DFT results

| Formula | Symmetry | System | Theory | Remark | Volume [Å³/atom] | measured |
|---|---|---|---|---|---|---|
| LuCuGe | P6_3/mmc, no. 194 | - | PET-OMAD-S (machine-learned potential) | - | 18 | - |
| Au2AgNiIn2 | C2 | +3% biaxial strain in the (010) plane | DFT (PBEsol) | - | 18 | - |
| Li3Sb | Fm-3m | - | PET-OMAD-S (machine-learned potential) | - | 17 | volume = 17.64 Å³/atom (diffraction) |
| La2YSc | Pmmm, no. 47 | - | MS0 | doubtful: it relaxed to a cell whose proportions differ from the given one's by over 8% | 32 | - |
| AlCd | P-6m2, no. 187 | 3 + 3 superlattice | DFT (PBEsol) | - | 19 | - |
| Cu2MgSiS2Te2 | Fmm2, no. 42 | - | hybrid DFT (HSE06) | - | 23 | - |
| ordered Cs0.5Rb0.5TlHgS2 | P2, no. 3 | - | DFT (r2SCAN) | - | 35 | - |
| YAu | Cmcm, no. 63 | - | r²SCAN+SOC | - | 24 | YAu (Pm-3m): volume = 22.54 Å³/atom (diffraction) |
| rock-salt BaO | Fm-3m | +0.5% biaxial strain in the (110) plane | PET-OMAD-S+D3(BJ) (machine-learned potential) | - | 20 | - |
| Lu6Al2O | Fm-3m, no. 225 | - | HSE03 | - | 23 | - |
| MgScNi | Cmcm | - | DFT (r2SCAN) | - | 17 | - |
| Sr3BiO | Pm-3m, no. 221 | - | DFT (r2SCAN) | - | 28 | - |